C6H5NO3 in P21/m (at 1 GPa) was studied in rVV10, where its volume equals 9.1 Å3/atom. Experiment gives C6H5NO3 (P21/m) at ambient pressure a volume of 9.91 Å³/atom (125 K, diffraction). SrIr$_2$B$_2$ in Fddd (+4.5% biaxial strain in (001), no Poisson relaxation) was studied in DFT-LDA, where its electronic DOS in a window of about ±0.2 eV centered on the Fermi energy equals 0.225 states/eV per atom.